Simulation summary

Task: estimate the r²SCAN result for orthorhombic TiBa2OS3 (space group Immm) (lattice parameters set to Ba2HfOS3 values).
Answer: arithmetic mean of the Voigt and Reuss shear moduli 32.08 GPa, E_Hill 79.40 GPa, VRH Poisson's ratio 0.237, longitudinal wave velocity of the polycrystalline aggregate 4.668 km s⁻¹ and speed of sound (shear waves, polycrystal) 2.739 km s⁻¹

Task: estimate the r²SCAN result for tetragonal NiFe2W (space group P4/mmm) ((001) in-plane biaxial strain of -1.6%).
Answer: mean in-plane stress σ_∥ (positive = tensile) -6.081 GPa

Task: estimate the PBEsol result for trigonal Zn2TlCsSb2 (space group P-3m1).
Answer: enthalpy of formation -0.17 eV atom⁻¹

Task: estimate the PBEsol result for tetragonal CuPt4Cr3 (space group P4/mmm) (remark: not the ground state).
Answer: enthalpy of formation -0.18 eV atom⁻¹

Task: estimate the r²SCAN result for CdSrPBr (space group R3m).
Answer: atomic volume 29.1 Å³/atom

Task: estimate the PBEsol result for orthorhombic Mn6CrTi5 (space group Immm) (under an applied pressure of 7.5 GPa).
Answer: atomic volume 11.9 Å³/atom

Task: estimate the r²SCAN result for cubic ZnCdRb2F6 (space group Fm-3m).
Answer: calculated E_g 4.08 eV

Q: What does r²SCAN give for trigonal Sn4CuNi2Co (space group P3m1)?
A: The density ρ is 8.584 g/cm³, the ⟨d_NN⟩ is 2.552 Å, the unit-cell parameter a is 3.980 Å, the unit-cell edge length c is 10.08 Å and the mean bond length between the Ni site and its 8 nearest neighbours is 2.586 Å.

Q: What does PBEsol give for tetragonal PbFe2Mn4As (space group P-4m2) (remark: doubtful)?
A: The magnetization M is 0.63 Bohr magnetons per atom.

Task: estimate the LDA result for tetragonal AlGa4P5 (space group I-4m2).
Answer: calculated direct gap E_g,dir 1.429 eV

Q: What does SevenNet-0 (machine-learned potential) give for tetragonal AuPdTi (space group I4mm)?
A: The enthalpy of formation is -0.57 eV atom⁻¹.

Q: What does r2SCAN+D3(BJ) give for monoclinic Nb5TaC3Se6 (space group Cm)?
A: The DOS near E_F (about ±0.4 eV) is 0.238 states/eV per atom, the arithmetic mean of the Voigt and Reuss shear moduli is 43.37 GPa, the E_Hill is 107.9 GPa and the VRH Poisson's ratio is 0.244.

Q: What does rev-vdW-DF2 give for rhombohedral ZrSeHBr (space group R3m)?
A: The incompressibility is 42 GPa.

Q: What does r²SCAN give for trigonal NiMnTe2O8 (space group P-3m1) (lattice parameters set to MnNiSe2O8 values)?
A: The magnetization M is 0.58 Bohr magnetons per atom.

Q: What does r2SCAN+rVV10 give for CaH2Te2 (space group P-3m1)?
A: The elastic stiffness coefficient c13 is 7.48 GPa, the elastic stiffness coefficient c33 is 17.38 GPa, the elastic stiffness coefficient c44 is 9.46 GPa and the VRH Poisson's ratio is 0.325.

Task: estimate the HSE06@PBE result for a 2D form of InTe (lattice parameters set to InSe values).
Answer: calculated direct gap E_g,dir 2.528 eV

Task: estimate the PBEsol result for tetragonal Al4Zn3La2Mg (space group P-4m2).
Answer: DOS near E_F (about ±0.2 eV) 0.303 states/eV per atom, arithmetic mean of the Voigt and Reuss shear moduli 47.77 GPa, E_Hill 117.4 GPa, elastic stiffness coefficient c11 124.0 GPa, elastic stiffness coefficient c12 36.53 GPa and elastic stiffness coefficient c13 54.07 GPa

Q: What does SCAN give for tetragonal TaCaNO2 (space group P4/mmm)?
A: The atomic volume is 12.7 Å³/atom.

Q: What does rev-vdW-DF2 give for trigonal Ga3InP4 (space group P3m1) ((10-10) in-plane biaxial strain of -3%)?
A: The average electron effective mass is 0.18 mₑ.

Task: estimate the PET-MAD-S 1.6 (machine-learned potential) result for orthorhombic Mo3W2Ta3 (space group Imm2).
Answer: lowest optical phonon frequency at Γ (imaginary shown as negative) 82.01 cm-1

Task: estimate the PBEsol result for tetragonal Au2Pt7Cu5W2 (space group I-42m).
Answer: enthalpy of formation -0.07 eV atom⁻¹

Task: estimate the r²SCAN result for monoclinic VLi3O4 (space group P2/c).
Answer: calculated direct gap E_g,dir 2.611 eV
Experiment gives VLi3O4 (Pmn21) an optical gap of 3.87 eV (single crystal, UV-visible transmission edge).

Q: What does r²SCAN give for cubic ZnPdSc2 (space group Fm-3m) (remark: doubtful: differences from other cells or methods may come from unequal k-meshes, smearings or other settings)?
A: The lowest optical phonon frequency at Γ (imaginary shown as negative) is 78.26 cm-1.

Q: What does HSE06 give for Na5HF4 (space group C2/m) (+0.5% biaxial strain in the (010) plane)?
A: The atomic volume is 12.8 Å³/atom.

Task: estimate the r²SCAN result for tetragonal Cu8IrCoNb2 (space group P-4m2) (lattice parameters set to Nb2CoIrNi8 values) (remark: doubtful).
Answer: DOS near E_F (about ±0.4 eV) 0.390 states/eV per atom

Q: What does r2SCAN0 give for orthorhombic TiAg2K2S4 (space group C222) (C222 atomic arrangement with 100% mixed pairs)?
A: The calculated E_g is 3.36 eV.

Q: What does RPA@r2SCAN give for Ta2CrMo (space group P4/mmm)?
A: The enthalpy of formation is -0.09 eV atom⁻¹.

Task: estimate the LC-ωPBE result for monoclinic WMnPb2O6 (space group P2_1/c) (remark: not the ground state; doubtful).
Answer: atomic volume 13.1 Å³/atom

Task: estimate the PBEsol result for monoclinic Ga2Mn2Y2C (space group C2/m).
Answer: magnetization M 0.14 Bohr magnetons per atom

Task: estimate the PBEsol result for monoclinic NbTaAl2O8 (space group P2).
Answer: strong optical absorption onset E_onset at 10 μm⁻¹ 3.813 eV, 589 nm reflectivity 17.02 %, refractive index n (λ = 589 nm) 2.405, imaginary part of the refractive index at 589 nm 0.000, refractive index n (λ = 193 nm) 1.767 and imaginary part of the refractive index at 193 nm 0.975

Q: What does HSE06 give for Cd2Mg6S5Te3 (space group P3m1) (+1% biaxial strain in the (0001) plane)?
A: The out-of-plane strain ε_⊥ for the (0001) orientation is -0.786 %.

Q: What does EAM (force field) give for CoCu4Al2 (space group I4mm)?
A: The arithmetic mean of the Voigt and Reuss shear moduli is 30.90 GPa, the E_Hill is 83.38 GPa, the elastic stiffness coefficient c11 is 121.6 GPa, the elastic stiffness coefficient c12 is 56.09 GPa, the elastic stiffness coefficient c13 is 93.31 GPa and the elastic stiffness coefficient c33 is 134.4 GPa.